First-principles data

* glaserite-type K3NaSe2O8 [P-3m1], uniaxial [1-100] strain of -1.5%: DFT-PBEsol cell volume per atom 15.8 Å3/atom [observed: unstrained K3NaSe2O8 (P-3m1): volume = 16.29 Å³/atom (diffraction)]
* Al1 Ga2 P3 [I-4m2], under biaxial strain of +1.5% in the (001) plane: DFT-PBE cell volume per atom 21.5 Å3/atom
* Re1 S2 Te2 W1 [P-6m2]: rev-vdW-DF2 cell volume per atom 21.6 Å3/atom
* ordered ZnS0.5Te0.5 [P3m1], ordered P3m1 structure with 25% unlike-atom pairs: PET-MAD-S 1.6 (machine-learned potential) cell volume per atom 23.9 Å3/atom
* ordered W0.25Mo0.75N [C2/m], uniaxial [010] strain of -1.5%: DFT-PBEsol cell volume per atom 9.8 Å3/atom
* Bi1 Ge1 S4 Sb1 [I-4m2]: DFT (LDA) cell volume per atom 22.9 Å3/atom
* face-centered cubic platinum: DFT-PBE cell volume per atom 15.6 Å3/atom [observed: volume = 15.08 Å³/atom (diffraction)]
* ordered Ga0.5Al0.5 [R-3m]: rSCAN (remark: doubtful: the k-mesh, or the interpolation on it, may be too coarse) cell volume per atom 16.7 Å3/atom